Calculated properties

## Y2ZnBi4 (P-4m2)
r2SCAN+rVV10 results
atomic volume: 28 A^3/atom

## CaMg8Zn4 (I4/mmm)
DFT (r2SCAN) results
atomic volume: 20 A^3/atom

## tetragonal SnAgSeF (P4/nmm, No. 129)
DFT (r2SCAN) results
atomic volume: 20 A^3/atom

## Fe4B3 (C2/c)
DFT (r2SCAN) results
atomic volume: 9 A^3/atom

## rhombohedral metallic silver (R-3m, No. 166)
DFT (r2SCAN) results
atomic volume: 17 A^3/atom
measured: Ag (Fm-3m): volume 16.87 Å³/atom (diffraction)

## monoclinic PtCuLa<sub>2</sub>O<sub>6</sub> (P2<sub>1</sub>/c, No. 14)
DFT (r2SCAN) results
atomic volume: 13 A^3/atom

## NbNi9Al2 (P4/mmm)
DFT (r2SCAN) results
atomic volume: 11 A^3/atom

## triclinic C<sub>13</sub>H<sub>14</sub>BrN<sub>3</sub>O<sub>2</sub> (P-1, No. 2)
r2SCAN+rVV10 results
atomic volume: 10 A^3/atom

## SbICl6 (P-1)
r2SCAN+rVV10 results
atomic volume: 32 A^3/atom

## tetragonal Au<sub>3</sub>AgBa<sub>2</sub>As<sub>4</sub> (P-4m2, No. 115)
DFT (r2SCAN) results
atomic volume: 23 A^3/atom

## monoclinic PaAcSr<sub>2</sub>As<sub>4</sub> (P2/m, No. 10)
r2SCAN+rVV10 results
atomic volume: 30 A^3/atom

## trigonal IrCrYO<sub>6</sub> (P-31c, No. 163)
r2SCAN+U results
atomic volume: 12 A^3/atom

## Y5Ni2In4 (Pbam)
DFT (r2SCAN) results
atomic volume: 23 A^3/atom

## tetragonal YKC<sub>8</sub>O<sub>8</sub> (P4/mcc, No. 124)
DFT (r2SCAN) results
atomic volume: 12 A^3/atom
measured: volume 12.43 Å³/atom (diffraction)

## trigonal IrRh<sub>2</sub>Sc<sub>3</sub> (P-3m1, No. 164)
DFT (r2SCAN) results
atomic volume: 17 A^3/atom

## tetragonal SnGaIn<sub>4</sub> (P4/mmm, No. 123)
DFT (r2SCAN) results
atomic volume: 25 A^3/atom